1. IrCuZnAl (I$\bar{4}$m2, No. 119), on the lattice of IrCuZnGa: r2SCAN+SOC calculated band gap E$_g$ 0.00 eV
2. TiMo$_2$SiC$_2$ (P6$_3$/mmc, No. 194): LDA near-Fermi-level density of states (DOS, window half-width ≈ 0.4 eV) 0.548 states/eV per atom
3. AuCaSb (F$\bar{4}$3m, No. 216): WC V/N 25.1 A^3/atom [expt.: AuCaSb (P63/mmc): volume = 23.85 Å³/atom (diffraction)]
4. Ru$_2$PdSi$_2$ (P4/mbm, No. 127): SevenNet-0 (machine-learned potential) lowest zone-centre optic mode frequency (negative when imaginary) 59.59 cm^-1